rutile SnO₂ (space group P4₂/mnm), -2% (001) biaxial strain by DFT-PBE => volume 12.3 Å³/atom; vs observed: unstrained SnO2 (P42/mnm): volume = 11.92 Å³/atom (diffraction)